Measurements on Si3N4 (P63/m) find a volume of 10.39 Å³/atom (150 K, diffraction).
Q: What does LDA give for β-Si3N4 (space group P63/m)?
A: The volume is 10 Å³/atom.

Task: estimate the PBE result for TiCo6Pb3Si3 (space group P3m1).
Answer: volume 15 Å³/atom